Computed values

crystal, symmetry, case, theory, remark, result, measured
In8Te2Se3S3, "P3m1, No. 156", -, PBE+D4, doubtful: it includes the strain energy of another functional's geometry, formation energy -0.44 eV/atom, -
LuF3, P-3m1, -, DFT-PBE, without LO-TO splitting, highest zone-center phonon frequency 442 cm-1, "LuF3 (Pnma): highest zone-centre phonon = 528 cm⁻¹ (295 K, polarized Raman)"
Pb2TiRuO6, "P4/mmm, No. 123", -, DFT-r2SCAN, doubtful, spin polarisation near the Fermi level -71.92 %; largest spin moment on one atom 1.089 μB, -
alpha-Si3N4, P31c, -, revPBE, -, calculated band gap 4.78 eV, "optical gap = 5.6 eV (powder, diffuse reflectance edge)"
MnRh3B2C2, "P-6m2, No. 187", -, MS2, -, calculated band gap 0.00 eV, -
Re2SSe2Te, P3m1, -, PBE+D3(BJ), -, formation energy -0.09 eV/atom, -
V2CO, "P4/mmm, No. 123", -, DFT-PBE, not the ground state, volume 9.2 Å³/atom, -
AsSb3, "Cm, No. 8", "+1% biaxial strain parallel to (100), zero out-of-plane strain", rVV10, -, calculated band gap 0.00 eV, -
IrIn, "Pm-3m, No. 221", -, PET-OMat-S (machine-learned potential), without LO-TO splitting, highest zone-center phonon frequency 153 cm-1, -
Sn2Ge5Si, "P3m1, No. 156", "biaxial ε∥ = -0.8%, (0001) plane", DFT-PBEsol, doubtful, energy relative to the unstrained cell 1.689 meV/atom, -
beta-FeB, -, ferromagnetic order, DFT-PBE, -, density of states within about 0.2 eV of the Fermi level 0.799 states/eV per atom; spin polarisation near the Fermi level -72.13 %; largest spin moment on one atom 1.233 μB, "FeB (Pnma): ordered moment = 1.1 μB (for Fe, 4 K, magnetisation)"
SiGe, "P3m1, No. 156", -, DFT-r2SCAN, -, elastic constant C33 189.0 GPa; elastic constant C44 56.99 GPa; Poisson's ratio (Hill average) 0.206; Vickers hardness (empirical estimate) 9.519 GPa; longitudinal speed of sound in a polycrystal 6.606 km/s; transverse speed of sound in a polycrystal 4.018 km/s, -
Hg2SeTe, "P3m1, No. 156", -, DFT (LDA), doubtful, shear modulus (Hill average) 13.21 GPa; Young's modulus (Hill average) 36.48 GPa; elastic constant C11 68.71 GPa; elastic constant C12 46.75 GPa; elastic constant C13 36.16 GPa; elastic constant C33 84.65 GPa, -
MgCdS2, "P3m1, No. 156", uniaxial strain ε = -1% along [1-100], DFT-PBE, -, mean transverse strain 0.344 %, -
CdZnSe2, "P-4m2, No. 115", -, PW91, -, lowest optical phonon at the zone centre (negative if imaginary) 51.59 cm⁻¹, -
LiInCo4Se8, "F-43m, No. 216", -, PET-OMat-S (machine-learned potential), -, lowest optical phonon at the zone centre (negative if imaginary) 80.39 cm⁻¹, -
Mn2CoNi, "Pmmm, No. 47", "biaxial ε∥ = -1%, (001) plane", DFT-PBEsol, -, longest distance from Ni to its first shell of neighbours 2.469 Å; strain normal to the (001) plane 0.587 %, -
NbSiC2, "P3m1, No. 156", -, DFT-PBE, -, density 4.874 g/cm³; mean distance to the nearest neighbour 1.972 Å; lattice constant a 3.221 Å; lattice constant c 16.49 Å; mean distance from the Nb site to its 4 nearest neighbours 2.073 Å, -
B1 AgF, -, uniaxial strain ε = +1.2% along [001], PET-MAD-S 1.6 (machine-learned potential), -, volume 15.0 Å³/atom, unstrained AgF (Fm-3m): volume = 14.89 Å³/atom (diffraction)
Sn3C2Ge, P3m1, -, rev-vdW-DF2, -, volume 20.1 Å³/atom, -
TaCrAlC, "P63mc, No. 186", -, PET-OMat-S (machine-learned potential), without LO-TO splitting, highest zone-center phonon frequency 644 cm-1, -
HfTa2C3, "C2/m, No. 12", uniaxial strain ε = +3% along [010], PET-OMat-S (machine-learned potential), -, volume 11.8 Å³/atom, -
Sb2S3, -, "2D sheet, biaxial strain ε∥ = +0.75%", optB88-vdW, -, calculated smallest direct gap 1.336 eV, -
WSe2, -, 2D sheet, DFT-r2SCAN, -, lattice constant a 3.316 Å; mean distance to the nearest neighbour 2.536 Å; height between the outermost atoms 3.325 Å, -
2H-PbI2, -, "biaxial ε∥ = -2.4%, (0001) plane", SevenNet-l3i5+D3(BJ) (machine-learned potential), -, "energy relative to the unstrained cell 3.816 meV/atom; mean in-plane stress, positive in tension -0.627 GPa", -
WGeSi, C2/m, +1.2% biaxial strain in the (010) plane, PET-OMAD-S (machine-learned potential), -, volume 14.4 Å³/atom, -
GeSi3, "Cm, No. 8", uniaxial strain ε = +1.5% along [100], Tersoff (force field), -, volume 20.8 Å³/atom, -
cadmoselite (CdSe), -, "biaxial ε∥ = +1.6%, (11-20) plane", DFT-PBE, -, volume 30.2 Å³/atom, unstrained CdSe (P63mc): volume = 28.05 Å³/atom (diffraction)
pyrochlore Lu2Ti2O7, -, -, MACE-MPA-0 (machine-learned potential), -, formation energy -3.51 eV/atom, -
Ge5Si3, P3m1, -, DFT-PBEsol, -, volume 21.6 Å³/atom, -
In2GaAs3, "Imm2, No. 44", -, DFT-r2SCAN, doubtful: it includes the strain energy of another functional's geometry, formation energy -0.40 eV/atom, -
Mg6SeTe5, "Cmmm, No. 65", -, PET-MAD-S 1.6 (machine-learned potential), without LO-TO splitting, highest zone-center phonon frequency 212 cm-1, -